Calculated properties

Ti5Ru (Cmmm); DFT (PBEsol); V/N 15.7 Å3/atom
tetragonal BaCrNiAs2 (I-4m2, No. 119), at 12 GPa; DFT (r2SCAN) (remark: without LO-TO splitting); highest Γ-point phonon frequency 335 cm^-1
tetragonal PbBe4SSe4 (I-4m2, No. 119); PET-MAD-S 1.6 (machine-learned potential); minimum optical phonon frequency ω_min at the Γ point (imaginary modes negative) 26.72 cm^-1
rhombohedral SrNiF6 (R-3m, No. 166), at 16 GPa; hybrid DFT (HSE06); relative volume change -15.57 %
trigonal Pb2HgSe2Te (P-3m1, No. 164); PET-MAD-S 1.6 (machine-learned potential) (remark: doubtful: the cell is unstable against strain in DFT); elastic stiffness coefficient c11 45.65 GPa; elastic stiffness coefficient c12 60.61 GPa; elastic stiffness coefficient c13 39.69 GPa; elastic stiffness coefficient c33 70.09 GPa; elastic stiffness coefficient c44 -6.64 GPa
zeta′-Au5Sn; DFT (LDA); V/N 17.6 Å3/atom; vs measured: volume = 17.88 Å³/atom (diffraction)
cubic Au3TaSe4 (P-43m, No. 215); SCAN; V/N 26.7 Å3/atom
trigonal Hf3ZrN2S2 (P3m1, No. 156); MACE-MPA-0 (machine-learned potential); elastic stiffness coefficient c44 87.66 GPa; Poisson's ratio (Hill) 0.274; polycrystalline longitudinal elastic wave velocity v_l 5.243 km/s; isotropic aggregate V_S 2.924 km/s; Debye temperature from elastic constants 395.5 K
orthorhombic Mg4Al (Immm, No. 71); PET-OMAD-S (machine-learned potential) (remark: without LO-TO splitting); highest Γ-point phonon frequency 243 cm^-1
rhombohedral CsTl2InCl6 (R3, No. 146); hybrid DFT (HSE06); theoretical electronic band gap 4.67 eV
cubic In4P3N (P-43m, No. 215); DFT (PBEsol); average DOS within approximately ±0.4 eV of the Fermi level 0.140 states/eV per atom; maximum zone-centre phonon frequency ω_max of the modelled cell 428.5 cm^-1; formation energy referenced to the F-43m phases of InP and InN 95.88 meV atom⁻¹
cubic HfTa3CN3 (Pm-3m, No. 221); hybrid DFT (HSE06) (remark: doubtful: it includes the strain energy of another functional's geometry); E_f -1.14 eV per atom
hexagonal MgMoN2 (P63/mmc, No. 194), +2.4% biaxial strain parallel to (11-20), zero out-of-plane strain; rMGGAC; theoretical electronic band gap 0.79 eV
tetragonal Sr2CaSbBr3 (P4/mmm, No. 123); r2SCAN+D4; reciprocal of the direction-averaged inverse hole effective mass 0.354 m0
orthorhombic InBiO4 (Cmcm, No. 63); WC; V/N 15.4 Å3/atom
tetragonal LaBiO2Cl2 (P4mm, No. 99); PET-OMAD-S (machine-learned potential); minimum optical phonon frequency ω_min at the Γ point (imaginary modes negative) 63.29 cm^-1